According to vdW-DF3-opt2, W5Al (C2/m) has an atomic volume of 16 Å^3/atom.
According to rVV10, TaHfSeTe3 (Pm) (under biaxial strain of -2% in the (001) plane) has an atomic volume of 28 Å^3/atom.
At the HSE06 level, Cd5MgSe3Te3 (Pm) shows an atomic volume of 32 Å^3/atom.
At the MS-B86bl level, Ga2In2AsSb3 (P4mm) shows an atomic volume of 25 Å^3/atom.
At the r²SCAN level, Ga2Se2Te (I41md) (under biaxial strain of -1% in the (100) plane) shows an atomic volume of 29 Å^3/atom. In the lab, unstrained Ga2Se2Te (I41md) shows a volume of 28.26 Å³/atom (diffraction).
At the PET-OMAD-S (machine-learned potential) level, Ag2BaSiSe2Te2 (Fmm2) shows an atomic volume of 28 Å^3/atom.
At the r2SCAN+D3(BJ) level, C6H6N4O2 (P-1) (under biaxial strain of +2% in the (100) plane) shows an atomic volume of 9 Å^3/atom. In the lab, unstrained C6H6N4O2 (P-1) shows a volume of 9.31 Å³/atom (153 K, diffraction).
According to SevenNet-0 (machine-learned potential), LaScO3 (P3m1) has an atomic volume of 14 Å^3/atom. Measurements on LaScO3 (Pnma) find a volume of 13.31 Å³/atom (diffraction).
According to PBEsol, B20 CrGe (P213) (under 9 GPa) has an atomic volume of 12 Å^3/atom.
According to PBEsol, LaPtSn (F-43m) has an atomic volume of 26 Å^3/atom. As measured, LaPtSn (Pnma) has a volume of 23.63 Å³/atom (diffraction).
According to HSE06, Al4Pt5Rh (P4/mmm) has an atomic volume of 14 Å^3/atom.
According to PBEsol, Ni2FeGe (Fm-3m) has an atomic volume of 11 Å^3/atom.
According to PBEsol, Na2CN2 (C2/m) (under biaxial strain of -1% in the (001) plane) has an atomic volume of 13 Å^3/atom.
At the PBEsol level, ZnSr2PAs (Cmc21) shows an atomic volume of 25 Å^3/atom.
At the r2SCAN+D3(BJ) level, Zr2Nb2Se7Te (Pm) shows an atomic volume of 24 Å^3/atom.
According to r²SCAN, TiHfSiGe (P21/m) (under biaxial strain of +2.4% in the (001) plane) has an atomic volume of 17 Å^3/atom.
At the PBEsol level, GaSb (Pa-3) (under biaxial strain of -1.6% in the (111) plane) shows an atomic volume of 25 Å^3/atom.
At the vdW-DF-cx level, MoP2 (Pa-3) shows an atomic volume of 18 Å^3/atom.
At the PET-MAD-S 1.6+D3(BJ) (machine-learned potential) level, AlAgO2 (P63/mmc) shows an atomic volume of 11 Å^3/atom. Experiment gives it a volume of 11.09 Å³/atom (diffraction).
According to revTPSS, Zr2CrAg (P4/mmm) has an atomic volume of 18 Å^3/atom.
According to r²SCAN, GaFeMnNb (P-43m) has an atomic volume of 14 Å^3/atom.
At the LDA level, Co3Nb4 (P6/mmm) shows an atomic volume of 14 Å^3/atom.
According to PBEsol, NiPt (R-3m) (spin-restricted) has an atomic volume of 13 Å^3/atom.
At the r²SCAN level, Co7Nb (Fm-3m) shows an atomic volume of 12 Å^3/atom.